| Formula | Symmetry | System | observed | Functional | Remark | Result |
|---|---|---|---|---|---|---|
| HfBi2 | No. 62 | - | - | OFR2 | - | volume per atom 25.8 Å³ per atom |
| Mo5CuAl4 | No. 123 | - | - | PBEsol | - | DOS within ~0.2 eV of EF 0.693 states/eV per atom |
| Rh3Ni3Cu2Al8 | P4/mmm | - | - | WC | - | DOS within ~0.4 eV of EF 0.383 states/eV per atom |
| WS2 | - | atomically thin sheet | - | GFN1-xTB (tight binding) | without LO-TO splitting | ω_max(Γ) 450 cm-1 |
| LiPd2 | No. 227 | - | - | PBEsol+DMFT | - | max. long-lived d moment (PM state) 0.048 μB; highest instantaneous on-site magnetic moment of the d electrons 0.662 μB; effective mass enhancement 1.094 |
| C8H6F3NO | No. 2 | - | - | rVV10 | - | lowest zone-centre optic mode frequency (negative when imaginary) 42.85 cm-1 |
| C6H4Br2S | No. 14 | P = 1.5 GPa | - | SG4 | - | directional harmonic mean hole mass ⟨1/mh*⟩⁻¹ 1.983 mₑ |
| CaIrPb2 | Cmcm | - | - | r2SCAN | - | maximum first-shell Ir–neighbour separation r_max 3.261 angstrom |
| stannite Cu2FeSnS4 | - | - | - | PBEsol | not the ground state | DOS within ~0.2 eV of EF 0.400 states/eV per atom; spin polarisation near the Fermi level -51.12 %; highest spin moment of any atom 2.969 μB |
| MgScTa | No. 107 | - | - | LDA | - | volume per atom 19.6 Å³ per atom |
| BaAgSeF | No. 129 | - | - | r2SCAN | - | me* 0.33 mₑ |
| zinc-blende Si0.5Ge0.5 | - | under uniaxial strain of -1.2% in the [001] direction | - | Tersoff (force field) | - | volume per atom 21.2 Å³ per atom |
| NdRu2AsP | I4mm | on the lattice of LaRu2AsP | - | HSE06 | - | net magnetization 0.74 μB per atom |
| CdLaCuAsP | No. 8 | using the MgLaCuAsP cell parameters | - | HSEsol | - | calculated min. direct gap 1.478 eV |
| AsS | No. 225 | - | - | r2SCAN+rVV10 | doubtful | DOS within ~0.2 eV of EF 0.595 states/eV per atom |
| TiSi2 | No. 65 | - | TiSi2 (Fddd): volume 14.14 Å³/atom (diffraction) | PBEsol | - | volume per atom 14.3 Å³ per atom |
| CsHTe | P21/m | - | - | PBEsol+D4 | - | formation energy from the elements -0.52 eV/atom |
| W2Co3Ag3 | No. 38 | P = 5 GPa | - | SevenNet-l3i5 (machine-learned potential) | - | volume per atom 14.5 Å³ per atom |
| Mg2InSbO6 | R3 | -2% uniaxial strain along [0001] | unstrained Mg2InSbO6 (rhombohedral Mg3TeO6 type, R-3): density 5.43 g/cm³ (X-ray density) | HSE06 | - | unit cell dimension a 5.268 angstrom; c 13.81 angstrom; calculated density 5.720 g cm⁻³; ⟨dNN⟩ 2.008 angstrom; minimum first-shell distance around In 2.096 angstrom; maximum first-shell In–neighbour separation r_max 2.255 angstrom |
| gamma''-NbNi3 | I4/mmm | -2% uniaxial strain along [001] | - | PBEsol+DMFT | - | max. long-lived d moment (PM state) 0.090 μB; highest instantaneous on-site magnetic moment of the d electrons 1.743 μB; effective mass enhancement 1.266 |
| 4Hc-TaSe2 | No. 186 | - | - | optB88-vdW | - | DOS within ~0.4 eV of EF 0.688 states/eV per atom |
| FeAlSn | No. 107 | biaxially strained by +1.5% in the (001) plane | - | LAK | - | net magnetization 0.70 μB per atom |
| SiAsH6F | No. 160 | - | - | PET-OMat-S+D3(BJ) (machine-learned potential) | - | volume per atom 14.9 Å³ per atom |
| ordered Sn0.5Ge0.5 | No. 51 | - | - | LDA | - | volume per atom 28.4 Å³ per atom |
| Ni4IrCu2 | No. 12 | - | - | PET-OMat-S (machine-learned potential) | - | volume per atom 11.7 Å³ per atom |
| AgHg2GaTe4 | No. 121 | - | - | r2SCAN | doubtful: the gap is so narrow that the bands may be crossed or inverted | calculated min. direct gap 0.119 eV |
| PbNiC2O6 | No. 166 | - | - | B1WC | - | calculated bandgap energy 3.74 eV |
| Hf2NiSi2 | No. 12 | biaxially strained by -1.2% in the (001) plane | - | PBEsol | - | DOS within ~0.2 eV of EF 0.525 states/eV per atom; strain-induced change in total energy 4.231 meV atom⁻¹; average in-plane stress (tensile positive) -3.931 GPa |
| hexagonal SrNiO3 | No. 194 | - | - | GW (G0W0 from HSE06) | - | calculated bandgap energy 3.79 eV |
| ZrMn2Zn3 | No. 123 | biaxially strained by -2% in the (001) plane | - | N12 | - | volume per atom 14.6 Å³ per atom |
| MgIrRuCoC | No. 47 | - | - | r2SCAN+rVV10 | - | volume per atom 12.2 Å³ per atom |
| Ac2O3 | P-3m1 | -1% biaxial strain in the (0001) plane | - | HSE06 | - | calculated bandgap energy 4.97 eV |